Calculated properties

F$_2$OS (Pmn2$_1$); HSE; theoretical band gap 6.71 eV
HfW2N4 (Pmc21), (121) surface; r²SCAN; surface energy 2.56 J/m2
Al2SiTe (I-42d), (102) surface; r²SCAN; surface energy 0.77 J/m2
B$_8$Be$_2$Ti$_5$ (P2/m); r²SCAN; net magnetic moment 0.00 μB/atom
Be$_3$GeP$_2$Te$_2$ (P-4m2), temperature: 300; Boltzmann equation in r²SCAN+rVV10; mean lattice thermal conductivity in r2SCAN with dispersion forces at 300 K 51.8 W/(m K); lattice thermal conductivity in its worst direction at 300 K by the Boltzmann equation in r2SCAN 29.34 W/(m K); ratio of the best direction's lattice thermal conductivity to the worst's at 300 K by the Boltzmann equation in r2SCAN 2.15; mean width of the phonons, as a share of their frequency, at 300 K by the Boltzmann equation in r2SCAN 0.23 %; share of the lattice thermal conductivity that is tunnelling between modes at 300 K by the Boltzmann equation in r2SCAN 0.14 %
La$_3$O$_{14}$Sn$_4$Y (R-3m); r²SCAN; formation energy -2.82 eV/atom
Mg$_3$S$_4$V (I4/mmm), temperature: 300; r²SCAN+rVV10; share of the heat-carrying phonons' scattering that is by four-phonon collisions at 300 K by the Boltzmann equation in r2SCAN 12.8 %; free path beyond which half of the heat is carried at 300 K by the Boltzmann equation in r2SCAN 82.0 nm
PtS$_6$Sn$_2$ (P-31m), carriers: electrons, per-atom: 0.05; r²SCAN; superconducting temperature with 0.05 electrons per atom in r2SCAN 9.6 K; superconducting temperature by anisotropic theory with 0.05 electrons per atom in r2SCAN 10.6 K; electron-phonon coupling λ with 0.05 electrons per atom in r2SCAN 0.79; logarithmic mean energy of the phonons that couple with 0.05 electrons per atom in r2SCAN 18.7 meV
TlInSe2 (R3m), temperature: 300; r²SCAN+rVV10; lattice thermal conductivity along c at 300 K by the Boltzmann equation in r2SCAN 0.91 W/(m K)
BeGeHTb (P4/nmm); r²SCAN; phonon-limited resistivity at 300 K along the best direction in r2SCAN 48.87 μΩ cm; ratio of the highest to the lowest resistivity by direction in r2SCAN 1.26; phonon-limited resistivity at 77 K by Ziman's formula in r2SCAN 8.93 μΩ cm; rise of the phonon-limited resistivity with temperature at 300 K 0.398 % per K; Drude lifetime of the electrons at 300 K in r2SCAN 17.1 fs; plasma energy in r2SCAN 2.25 eV
As$_4$CdIn$_2$Si (I-42m); r²SCAN+rVV10; density 5.38 g/cm³; energy above competing phases 4 meV/atom; cohesive energy 3.23 eV/atom
orthorhombic CdO$_3$Ti (120) surface (Pnma); r²SCAN; ionization energy 7.24 eV
B$_6$Y$_2$Zr (0001) surface (P6/mmm); r²SCAN; surface energy 2.81 J/m2
BaRbSb (F-43m); r²SCAN; bulk modulus 20 GPa
MgSeTeZn (11-20) surface (R3m); r²SCAN+rVV10; ionization energy 5.73 eV
O$_5$Ti$_3$ (C2/m), wavelength: 555, thickness: 200; r²SCAN, from the optical spectrum; plasma energy of the free electrons 1.03 eV
C$_5$GeSi$_4$ (101) surface (I-4m2); r²SCAN (remark: may be polar); surface energy 3.11 J/m2
normal spinel Al$_2$MgO$_4$ (100) surface; r²SCAN (remark: may be polar); surface energy 2.47 J/m2; vs observed: Al2MgO4 (spinel, Fd-3m): mean surface energy 1.8 J/m² (surface enthalpy, average over faces, derived indirectly, oxide melt solution calorimetry)
HfOS (P213), carriers: holes; a model fitted to full electron-phonon transport (PBEsol, on bands fitted to HSE06's, with spin-orbit coupling); best power factor with holes, as a mean over directions, by a model fitted to full matrix elements 7.9 μW/(cm K²)
AgCsCuTaTe$_4$ (Ama2); r²SCAN; density 5.86 g/cm³; energy above competing phases -4 meV/atom; cohesive energy 3.64 eV/atom
NbO$_{20}$P$_4$V$_3$ (I4); r²SCAN+U; net magnetic moment 0.00 μB/atom
wurtzite AlAs (P63mc); HSE; theoretical least direct gap 2.50 eV; theoretical band gap with spin-orbit coupling 2.29 eV; density 3.69 g/cm³; energy above competing phases 6 meV/atom; vs observed: AlAs (cubic, F-43m): band gap 2.16 eV (indirect), density 3.76 g/cm³ (300 K); AlAs (zincblende, F-43m): smallest direct gap 3.02 eV (300 K, earlier measurement quoted from literature)
KLiLu$_2$O$_4$ (R3m); HSE (remark: without LO-TO splitting); highest zone-center phonon frequency 709 cm-1
BeGa$_2$O$_6$Sn (Pnma); HSE; volume 9.9 Å³/atom